HSE06 run on monoclinic Ag2CdGeSe3S (Cm) (remark: doubtful: it includes the strain energy of another functional's geometry) finished: ΔH_f = -0.4 eV per atom
MACE-MPA-0 (machine-learned potential) run on cubic Mg4Au4Cd3Ga (P-43m) finished: bulk modulus B_0 = 51 GPa
HSE06+D3 run on monoclinic copper aluminum ditelluride (Pm), P = 2 GPa (remark: doubtful; without LO-TO splitting) finished: maximum zone-center phonon frequency (no LO-TO splitting) = 363 1/cm
HSE06 run on tetragonal Ni2AuCd (P4/mmm), uniaxially strained by -1% along [100] finished: calculated energy gap = 0.0 eV
r2SCAN run on orthorhombic GaBiSe4 (Cmmm) (remark: without LO-TO splitting) finished: maximum zone-center phonon frequency (no LO-TO splitting) = 173 1/cm
HSE06 run on Mg3ZnGe8 (R-3m) finished: ΔH_f = 0.0 eV per atom
LDA run on HfSSe (P-3m1) finished: ΔH_f = -1.5 eV per atom
LDA run on rhombohedral Sn2SiSe6 (R-3) finished: cell volume per atom = 23 Å3/atom
PBEsol run on monoclinic ordered Zr0.5Ti0.5O2 (C2), -3% (001) biaxial strain finished: cell volume per atom = 13 Å3/atom
HSE06 run on hexagonal SrMgAl4 (P6/mmm), uniaxially strained by -2% along [11-20] finished: density of states N(E) averaged over approximately E_F ± 0.2 eV = 0.409 states/eV per atom
HSE12s run on tetragonal RhSn2 (I4/mcm), +3% (110) biaxial strain finished: cell volume per atom = 20 Å3/atom [measured: unstrained RhSn2 (I4/mcm): volume 19.37 Å³/atom (diffraction)]
PET-OMat-S (machine-learned potential) run on Mg2GaSi (C2) finished: cell volume per atom = 20 Å3/atom
PET-OMat-S (machine-learned potential) run on cubic calcium fluoride, +3% (110) biaxial strain finished: orientation-averaged phonon thermal conductivity at room temperature = 4.079 W/m-K, isotopically pure lattice thermal conductivity κ_pure at room temperature, averaged over x, y and z = 4.086 W/m-K [measured: unstrained CaF2 (Fm-3m): thermal conductivity 9.7 W/(m K) (Kodak Irtran 3)]
HSE06+D3(BJ) run on rhombohedral MgTl2O2 (R-3m) finished: cell volume per atom = 16 Å3/atom
MEAM (force field) run on orthorhombic MnNi5 (Cmmm) (remark: without LO-TO splitting) finished: maximum zone-center phonon frequency (no LO-TO splitting) = 317 1/cm
MACE-MPA-0 (machine-learned potential) run on orthorhombic ordered Ge0.125Si0.875 (Pmm2), uniaxially strained by +2% along [001] finished: cell volume per atom = 21 Å3/atom
DD-RSH-CAM+SOC run on monoclinic Au2HgSiS2Se2 (C2) finished: calculated energy gap = 2.5 eV
HSE06 run on NaLiBe2P2 (P-3m1) finished: calculated energy gap = 2.3 eV
PBEsol+D3(BJ) run on zinc-blende BP (F-43m), -1.2% biaxial strain in the (111) plane finished: calculated energy gap = 1.0 eV [measured: unstrained BP (zinc blende, F-43m): band gap 2.0 eV]
rVV10 run on monoclinic ordered In0.25Al0.25Ga0.5Te0.25Se0.75 (Cm), +1.6% (100) biaxial strain finished: cell volume per atom = 29 Å3/atom
TM run on tetragonal platinum(II) sulfate (I-4) finished: calculated direct gap E_g,dir = 1.928 eV
optB86b-vdW run on InBiO2 (R-3m) finished: calculated energy gap = 0.0 eV
evGW0@r²SCAN run on trigonal CsAgSnCl6 (P312), +4.5% [11-20]/[1-100] shear strain finished: calculated energy gap = 5.0 eV
HSE06 run on cubic Si4GeC3 (P-43m), -1.6% (001) biaxial strain finished: cell volume per atom = 12 Å3/atom